First-principles data

NaMgSb (sodium magnesium antimonide) [R3̄m, rhombohedral] was studied in optB86b-vdW, where its net moment equals 0.0 μB/atom. Within HSE06 hybrid DFT, Cs₂Hg₃Te₄ (cesium mercury telluride) [Pbcn, orthorhombic] is found to have a computed band gap of 1.9 eV. Within r2SCAN+D4, C₄O₄N₂SBr₂ [C2/c, monoclinic] is found to have a net moment of 0.0 μB/atom. Within GGA-PBE, SrFe₂P₂ (strontium iron phosphide) [I4/mmm, tetragonal] is found to have a net moment of 0.0 μB/atom. B₂O₃ [P2₁/m, monoclinic] was studied in r2SCAN+rVV10, where its volume equals 11 Å³/atom. Measurements on B2O3 (P3121) find a volume of 9.05 Å³/atom (diffraction). Within GGA-PBE, LiB (lithium boride) [P6₃/mmc, hexagonal] is found to have an energy of formation of -0.2 eV/atom. Eu3Rh8B6 [Fmmm] was studied in r2SCAN meta-GGA, where its largest atomic moment equals 6.71 μB, its magnetisation equals 1.01 T, its size of the spin polarisation at Fermi level equals 55 % and its lead of parallel spins over the best other order equals 7 meV per magnetic atom. Within r2SCAN meta-GGA, NaSbO₃ [Im3̄, cubic] is found to have a computed least direct gap of 1.93 eV. Measurements on NaSbO3 (ilmenite, R-3) find a band gap of 3.6 eV. Within r2SCAN meta-GGA, Ta₃Mo₃BP₂ [P6̄2m, hexagonal] is found to have a volume of 14 Å³/atom. MnCl₂ (manganese chloride) [Pnma, orthorhombic] was studied in r2SCAN+U+rVV10, where its largest altermagnetic splitting equals 0.07 eV, its mean altermagnetic splitting equals 0.006 eV and its lead of the best altermagnetic order over the best other equals 2.2 meV per magnetic atom. EuAuCd intermetallic [Pnma, orthorhombic] was studied in GGA-PBE, where its density equals 10.05 g/cm³, its energy above competing phases equals -35 meV/atom, its cohesive energy equals 2.56 eV/atom and its states at Fermi level equals 0.81 per eV per atom. Within r2SCAN meta-GGA, MgIrF₇ (magnesium iridium fluoride) [Imma, orthorhombic] is found to have a largest atomic moment of 0.86 μB, a magnetisation of 0.00 T and a lead of parallel spins over the best other order of -2 meV per magnetic atom. Cu2CoSnSe4 [I-42m] was studied in r2SCAN+rVV10, where its volume equals 22 Å³/atom. When it is measured, the volume is 22.72 Å³/atom (diffraction). Within r2SCAN+rVV10, Tl₃PaSe₄ (thallium protactinium selenide) [P2/c, monoclinic] is found to have a computed least direct gap of 1.20 eV. Within r2SCAN meta-GGA, α-As₂Te₃ is found to have a computed least direct gap of 0.68 eV. In the lab, it shows a band gap of 0.43 eV. Ba₃Bi₄Te₆F₆ [R3̄m, rhombohedral] was studied in r2SCAN+rVV10, where its energy of formation equals -2.1 eV/atom. LaSeI [R3̄m, rhombohedral] was studied in DD-r2SCANH with spin-orbit coupling, where its excess of the least direct gap over the band gap by DD-r2SCANH equals 0.26 eV. Within HSE06 hybrid DFT, KZn₂(BO₃)Br₂ [R32, rhombohedral] is found to have a computed band gap of 5.4 eV. In the lab, it shows an optical gap of 6.01 eV (UV absorption edge). Within r2SCAN+rVV10, SrFe₂Se₄ (strontium iron selenide) [I4/m, tetragonal] is found to have a net moment of 0.0 μB/atom. MnFeO(AsO4) [C2/c] was studied in PBE+U, where its volume equals 13 Å³/atom. Within DD-r2SCANH with spin-orbit coupling, BaCu₂F₈ (barium copper fluoride) [I422, tetragonal] is found to have a computed band gap of 7.3 eV. NaPb2O4 [Fd-3m] was studied in r2SCAN meta-GGA, where its net moment equals 0.0 μB/atom. KLi₂AuO₂ (potassium lithium gold oxide) [Pnnm, orthorhombic] was studied in DD-r2SCANH with spin-orbit coupling, where its excess of the least direct gap over the band gap by DD-r2SCANH equals 0.03 eV. CsTe₂O₆ [R3̄m, rhombohedral] was studied in GGA-PBE, where its energy of formation equals -1.1 eV/atom. Ba₂Ag₂FeO₂Se₂ [I4/mmm, tetragonal] was studied in r2SCAN meta-GGA, where its largest atomic moment equals 3.35 μB, its magnetisation equals 0.00 T and its lead of parallel spins over the best other order equals -119 meV per magnetic atom. Tl₃Ge₂F₁₁ [I4/mmm, tetragonal] was studied in r2SCAN meta-GGA, where its net moment equals 0.0 μB/atom. Within GGA-PBE, Cs₂TlCrSe₃ (cesium thallium chromium selenide) [C2/m, monoclinic] is found to have an energy of formation of -0.8 eV/atom. Na3BaIO6 [C2] was studied in r2SCAN meta-GGA, where its computed least direct gap equals 2.50 eV. Na2NiP2 [Cmcm] was studied in r2SCAN meta-GGA, where its density equals 2.88 g/cm³, its energy above competing phases equals 16 meV/atom and its cohesive energy equals 3.24 eV/atom. Within r2SCAN meta-GGA, Heusler Co₂VSi is found to have a shear modulus of 110 GPa and a Young's modulus of 287 GPa. TiVRh6 [Fm-3m] was studied in r2SCAN meta-GGA, where its volume equals 14 Å³/atom. Within r2SCAN meta-GGA, La₂Mn₃RuSi₄ (lanthanum manganese ruthenium silicide) [C2/m, monoclinic] is found to have an energy of formation of -0.7 eV/atom.